formula	symmetry	method	volume per atom [Å^3/atom]	lab value
wurtzite zinc(II) sulfide	-	DFT (PBEsol)	19.2	volume 19.81 Å³/atom (diffraction)
Mg2ZnO3	Immm	DFT (PBEsol)	9.5	-